{"formula": "trigonal Pb2HgI6", "sg": "No. 156", "xc": "PBEsol+D3", "volume per atom [Å³/atom]": 36.2}
{"formula": "orthorhombic Fe6CoNi", "sg": "No. 38", "case": "(001)-plane biaxial strain: +1%", "xc": "DFT (PBEsol)", "volume per atom [Å³/atom]": 11.1}
{"formula": "Sb", "sg": "Pm-3m", "xc": "DFT (PBE)", "volume per atom [Å³/atom]": 30.2, "experimental value": "volume 31.55 Å³/atom (diffraction)"}
{"formula": "trigonal Sn5Pb7Si4", "sg": "No. 156", "xc": "rSCAN", "volume per atom [Å³/atom]": 33.8}
{"formula": "ZrTiSi4", "sg": "Amm2", "case": "+0.5% uniaxial strain along [010]", "xc": "DFT (PBEsol)", "volume per atom [Å³/atom]": 15.3}
{"formula": "tetragonal silver(II) fluoride (AgF2)", "sg": "No. 136", "xc": "PBE+D3(BJ)", "volume per atom [Å³/atom]": 15.0, "experimental value": "AgF2 (Pbca): volume 13.59 Å³/atom (diffraction)"}
{"formula": "rhombohedral Ga4AsSb3", "sg": "No. 160", "xc": "MACE-MPA-0+D3(BJ) (machine-learned potential)", "volume per atom [Å³/atom]": 27.2}
{"formula": "rhombohedral In2SeS", "sg": "No. 160", "xc": "optB88-vdW", "volume per atom [Å³/atom]": 29.0}
{"formula": "cubic cadmium selenide", "sg": "No. 216", "xc": "bond-order (force field)", "volume per atom [Å³/atom]": 27.6, "experimental value": "CdSe (P63mc): volume 28.05 Å³/atom (diffraction)"}
{"formula": "monoclinic Hf3Zr3SiC2N3", "sg": "No. 8", "case": "(001)-plane biaxial strain: +1.6%", "xc": "DFT (PBEsol)", "volume per atom [Å³/atom]": 13.3}
{"formula": "Pb3CdSeTe3", "sg": "Amm2", "xc": "PET-MAD-S 1.6 (machine-learned potential)", "volume per atom [Å³/atom]": 33.6}
{"formula": "tetragonal Ca4Bi2O", "sg": "No. 139", "case": "-3% uniaxial deformation along [001]", "xc": "PBE+D3(BJ)", "volume per atom [Å³/atom]": 25.8}